Calculated properties

HSE06+D3 gives a neutral vacant tellurium site (Va_Te) (site 3 of 8) in BiSb5SeTe8 (No. 1) (supercell of 30 atoms) a calculated width of the largest electronic gap close to EF of 0.641 eV and a calculated HOMO-LUMO energy gap ΔEHL of 0.641 eV.

rVV10 predicts that lead on the aluminum site (Pb_Al) (site 1 of 2) in Ga2Al3N5 (No. 119) (1/15 substitution) has a calculated width of the largest electronic gap close to EF of 1.815 eV and a calculated HOMO-LUMO energy gap ΔEHL of 0.000 eV. Experiment gives Ga2Al3N5 (alloy, P63mc) a band gap of 5.0 eV (film, 10 K, band-edge photoluminescence peak).